orthorhombic WMo₃S₈ [No. 44] by optB88-vdW -> E_form -1.1 eV per atom
monoclinic GaAl₃N₄ [No. 9] by PET-MAD-S 1.6 (machine-learned potential) -> E_form -1.4 eV per atom
tetragonal TiNbO₄ [No. 113] by PBE -> E_form -2.8 eV per atom
orthorhombic Al₄P₃As [No. 38] by PET-OMAD-S (machine-learned potential) -> E_form -0.5 eV per atom
rhombohedral SnPbGe₂ [No. 160] by MACE-MPA-0 (machine-learned potential) -> E_form 0.1 eV per atom
trigonal GeTiO₄ [No. 150] by PBEsol -> E_form -2.3 eV per atom
rhombohedral NiCuAl₅ [No. 160] by PBEsol -> E_form -0.2 eV per atom
Ta₃CrSe₈, free-standing 2D crystal by PBE (remark: doubtful: it includes the strain energy of another functional's geometry) -> E_form -0.7 eV per atom
γ′-Fe₄N [No. 221], ferromagnetic by rSCAN (remark: doubtful: it includes the strain energy of another functional's geometry) -> E_form -0.1 eV per atom; vs lab value: Fe4N (Pm-3m): formation enthalpy = -10.9 kJ/mol (at 298 K)
orthorhombic LuGaPb [No. 74] by revPBE+D3(BJ) (remark: doubtful: it includes the strain energy of another functional's geometry) -> E_form -0.2 eV per atom
orthorhombic TiMoNi₂Si₂ [No. 26] by PBEsol -> E_form -0.7 eV per atom
HfZrTiN3 [P-3m1], P-3m1 order with 0% unlike pairs by PET-OMAD-S (machine-learned potential) -> E_form -1.9 eV per atom
cubic HfO2 [Fm-3m] by PBE (remark: doubtful: it includes the strain energy of another functional's geometry) -> E_form -3.4 eV per atom; vs lab value: HfO2 (monoclinic, P21/c): formation enthalpy = -1144.7 kJ/mol (298 K)
tetragonal Pb₂HfTiO₆ [No. 87] by PBE -> E_form -2.4 eV per atom
FeS [F-43m] by r²SCAN (remark: doubtful: it includes the strain energy of another functional's geometry) -> E_form -0.2 eV per atom; vs lab value: FeS (P-62c): formation enthalpy = -101.4 kJ/mol (powder, oxide melt solution calorimetry)
tetragonal HfTiN₂ [No. 123] by MACE-MPA-0 (machine-learned potential) -> E_form -1.8 eV per atom
rhombohedral In₂GaAlO₆ [No. 146] by PBE -> E_form -1.9 eV per atom
trigonal NbReSSe₃ [No. 156] by SevenNet-0 (machine-learned potential) (remark: doubtful: it includes the strain energy of another functional's geometry) -> E_form -0.5 eV per atom
trigonal TaNbVN₃ [No. 156] by LDA -> E_form -1.5 eV per atom
monoclinic ScBN₂ [No. 12] by rev-vdW-DF2 -> E_form -1.3 eV per atom
trigonal TiNb₂N₃ [No. 164] by optB88-vdW -> E_form -1.5 eV per atom
rhombohedral BaSnPCl [No. 160] by PBEsol -> E_form -1.1 eV per atom
rhombohedral Sc₂Ni₂SnTe [No. 160] by PBE (remark: doubtful: it includes the strain energy of another functional's geometry) -> E_form -0.7 eV per atom
Sc2PBr3 [P4/mmm] by MACE-MPA-0 (machine-learned potential) -> E_form -1.4 eV per atom
rhombohedral GeSn₃C₆ [No. 160] by rev-vdW-DF2 -> E_form 1.0 eV per atom
tetragonal HfWN₂ [No. 123] by SevenNet-l3i5 (machine-learned potential) -> E_form -0.8 eV per atom
orthorhombic TaWC₂ [No. 25] by PBEsol -> E_form -0.2 eV per atom
monoclinic CaCrF₅ [No. 15] by PBE+U -> E_form -3.6 eV per atom
orthorhombic In₂PAs [No. 31] by PBEsol -> E_form -0.2 eV per atom
monoclinic HfZr₅N₆ [No. 12] by PBEsol -> E_form -2.0 eV per atom
tetragonal HfZrCrN₃ [No. 107] by PBE (remark: doubtful: it includes the strain energy of another functional's geometry) -> E_form -1.3 eV per atom
orthorhombic Sr₂ZrHfO₆ [No. 38] by PBEsol -> E_form -3.4 eV per atom